r2SCAN+U run on rhombohedral PbMnF6 (space group R-3m) finished: volume per atom = 24 Å³ per atom
r2SCAN meta-GGA run on rhombohedral Na2Ga2As2O (space group R3m) finished: volume per atom = 20 Å³ per atom
r2SCAN meta-GGA run on tetragonal Ca2NiFeO4 (space group I4/mmm) finished: volume per atom = 12 Å³ per atom
r2SCAN+U run on hexagonal Mn3(CO3)F5 (space group P-62m) finished: volume per atom = 11 Å³ per atom
DFT (PBE) run on tetragonal RbLiS (space group P4/nmm) finished: volume per atom = 24 Å³ per atom; vs observed: volume 23.67 Å³/atom (diffraction)
r2SCAN+U run on cubic K2FeAuF6 (space group Fm-3m) finished: volume per atom = 16 Å³ per atom
r2SCAN meta-GGA run on hexagonal YZnSn (space group P63/mmc) finished: volume per atom = 23 Å³ per atom
r2SCANh run on orthorhombic Lu3SbO7 (space group Cmcm) finished: volume per atom = 13 Å³ per atom
r2SCAN meta-GGA run on rhombohedral Cs2CuBeF6 (space group R-3m) finished: volume per atom = 22 Å³ per atom
r2SCAN+U run on Rb13Fe4O17 (space group P1) finished: volume per atom = 21 Å³ per atom
r2SCAN meta-GGA run on monoclinic KFe4S5 (space group C2/m) finished: volume per atom = 24 Å³ per atom
vdW-DF-cx run on monoclinic CsLiPtSe3 (space group C2/m) finished: volume per atom = 27 Å³ per atom
r2SCAN meta-GGA run on WAl4 (space group Cm) finished: volume per atom = 16 Å³ per atom
DFT (PBEsol) run on monoclinic Mn6P2N (space group C2/m) finished: volume per atom = 10 Å³ per atom
r2SCAN meta-GGA run on NaMn3Te4 (space group P63/mmc) finished: volume per atom = 26 Å³ per atom
r2SCAN meta-GGA run on hexagonal Ca2Zn3Ge (space group P6/mmm) finished: volume per atom = 21 Å³ per atom
r2SCAN meta-GGA run on tetragonal Hf2Zr2In (space group I4/mmm) finished: volume per atom = 23 Å³ per atom
r2SCAN meta-GGA run on Ho6Hf2N7 (space group Fm-3m) finished: volume per atom = 14 Å³ per atom
r2SCAN meta-GGA run on trigonal SrHgSn (space group P3m1) finished: volume per atom = 31 Å³ per atom
DFT (PBE) run on tetragonal TmOBr (space group P4/nmm) finished: volume per atom = 23 Å³ per atom
optB86b-vdW run on monoclinic Ge5Sb2Te5 (space group Cm) finished: volume per atom = 28 Å³ per atom
r2SCAN+rVV10 run on zircon-type ZrSiO4 finished: volume per atom = 11 Å³ per atom; vs observed: volume 10.95 Å³/atom (diffraction)
r2SCAN meta-GGA run on monoclinic BaV2O4 (space group P21/m) finished: volume per atom = 14 Å³ per atom
r2SCAN meta-GGA run on tetragonal Co2VO6 (space group P42/mnm) finished: volume per atom = 9 Å³ per atom
HSE06+D3 run on triclinic NbSe2Br2 (space group P-1) finished: volume per atom = 24 Å³ per atom; vs observed: volume 26.08 Å³/atom (diffraction)
r2SCAN+U run on monoclinic Mn3SiO5 (space group C2/m) finished: volume per atom = 14 Å³ per atom
optB86b-vdW run on Zr2TiAg (space group P4/mmm) finished: volume per atom = 20 Å³ per atom
r2SCAN meta-GGA run on orthorhombic ZrIr2Cu (space group Pmmn) finished: volume per atom = 15 Å³ per atom
r2SCAN+rVV10 run on orthorhombic K2HfS3 (space group Cmc21) finished: volume per atom = 28 Å³ per atom
r2SCAN+rVV10 run on tetragonal Li3VS4 (space group I-42m) finished: volume per atom = 20 Å³ per atom
r2SCAN+rVV10 run on monoclinic Rb2SbBrCl4 (space group Cm) finished: volume per atom = 32 Å³ per atom
r2SCAN+rVV10 run on monoclinic Tl2WO4 (space group C2) finished: volume per atom = 19 Å³ per atom